DFT results

hexagonal Se4TaTi in No. 187
functional: PBE+D3(BJ)
density: 7.303 g/cm³
mean distance to the nearest neighbour: 2.575 Å
lattice constant a: 3.435 Å
lattice constant c: 12.12 Å
mean distance from the Ti site to its 6 nearest neighbours: 2.554 Å

rhombohedral Ag3IS in No. 146
functional: DFT-PBE
density: 6.662 g/cm³
mean distance to the nearest neighbour: 2.657 Å
lattice constant a: 6.966 Å
lattice constant c: 8.586 Å
shortest distance from Ag to another atom: 2.568 Å
lab value: a = 6.904, c = 8.456 Å (diffraction); Ag3IS (β, Pm-3m): density = 6.86 g/cm³ (single crystal, measured density)

CsCl-type LiAg in Pm-3m, +2% uniaxial strain along [110]
functional: DFT-PBEsol
density: 6.300 g/cm³
mean distance to the nearest neighbour: 2.686 Å
shortest distance from Ag to its first shell of neighbours: 2.686 Å
longest distance from Ag to its first shell of neighbours: 2.713 Å
mean transverse strain: -0.646 %
lab value: unstrained LiAg (CsCl type, Pm-3m): density = 5.99 g/cm³

galena (PbS), [001] axis strained uniaxially by -1.5%
functional: DFT-PBEsol
density: 7.815 g/cm³
mean distance to the nearest neighbour: 2.908 Å
shortest distance from S to its first shell of neighbours: 2.908 Å
longest distance from S to its first shell of neighbours: 2.957 Å
mean transverse strain: 0.144 %
lab value: unstrained PbS (Fm-3m): density = 7.5 g/cm³ (300 K)

HfMoSe5 in I4mm
functional: DFT-PBEsol
density: 4.021 g/cm³
mean distance to the nearest neighbour: 2.396 Å
lattice constant a: 6.711 Å
lattice constant c: 12.28 Å
mean distance from the Se site to its 2 nearest neighbours: 2.454 Å

tetragonal CsNdO2 in No. 141
functional: DFT-PBE
density: 6.021 g/cm³
mean distance to the nearest neighbour: 2.349 Å
lattice constant a: 5.545 Å
lattice constant c: 11.09 Å
mean distance from the Cs site to its 4 nearest neighbours: 2.834 Å
lab value: CsNdO2 (β-RbScO2 type, P-6m2): density = 6.28 g/cm³ (powder)

tetragonal HfO4Zr in No. 119
functional: DFT-PBE
density: 6.407 g/cm³
mean distance to the nearest neighbour: 2.077 Å
lattice constant a: 4.020 Å
lattice constant c: 10.71 Å
mean distance from the Zr site to its 6 nearest neighbours: 2.112 Å

trigonal CdTe2Zn in No. 156
functional: DFT-PBE
density: 5.475 g/cm³
mean distance to the nearest neighbour: 2.729 Å
lattice constant a: 4.509 Å
lattice constant c: 7.458 Å
mean distance from the Te site to its 4 nearest neighbours: 2.775 Å

hexagonal MoN2Nb in No. 174
functional: DFT-PBEsol
density: 8.230 g/cm³
mean distance to the nearest neighbour: 2.042 Å
lattice constant a: 5.145 Å
lattice constant c: 5.725 Å
mean distance from the Mo site to its first shell of neighbours: 2.058 Å

monoclinic Al4N6ScY in No. 8
functional: DFT-r2SCAN
density: 3.764 g/cm³
mean distance to the nearest neighbour: 1.933 Å
lattice constant a: 5.697 Å
lattice constant b: 9.967 Å
lattice constant c: 5.063 Å
β of the conventional cell: 90.11 °

monoclinic SSe2Sn4Te in No. 6
functional: r²SCAN+rVV10
density: 5.858 g/cm³
mean distance to the nearest neighbour: 2.733 Å
lattice constant a: 4.687 Å
lattice constant b: 4.151 Å
lattice constant c: 11.55 Å
β of the conventional cell: 90.22 °

rhombohedral Ga6O in No. 166
functional: DFT-r2SCAN
density: 5.032 g/cm³
mean distance to the nearest neighbour: 2.104 Å
lattice constant a: 7.348 Å
lattice constant c: 18.39 Å
mean distance from the Ga site to its first shell of neighbours: 2.480 Å

HfSnO4 in P2/c
functional: DFT-PBEsol
density: 8.306 g/cm³
mean distance to the nearest neighbour: 2.039 Å
lattice constant a: 4.822 Å
lattice constant b: 5.732 Å
lattice constant c: 5.225 Å
β of the conventional cell: 91.01 °

tetragonal Al2MgO6Pb in No. 123
functional: DFT-PBE
density: 5.951 g/cm³
mean distance to the nearest neighbour: 2.016 Å
lattice constant a: 3.750 Å
lattice constant c: 7.570 Å
mean distance from the Mg site to its 12 nearest neighbours: 2.596 Å

bcc Fe in No. 229, (001) biaxial strain, ε = -1%
functional: DFT-PBE
density: 8.254 g/cm³
mean distance to the nearest neighbour: 2.444 Å
shortest distance from Fe to its first shell of neighbours: 2.444 Å
longest distance from Fe to its first shell of neighbours: 2.444 Å
strain normal to the (001) plane: 1.054 %
lab value: unstrained Fe (bcc, Im-3m): density = 7.8 g/cm³

cubic H6Na2Pt in No. 225, (001) biaxial strain, ε = +2%
functional: DFT-PBEsol
density: 4.220 g/cm³
mean distance to the nearest neighbour: 1.851 Å
shortest distance from H to its first shell of neighbours: 1.644 Å
longest distance from H to its first shell of neighbours: 1.645 Å
strain normal to the (001) plane: -1.341 %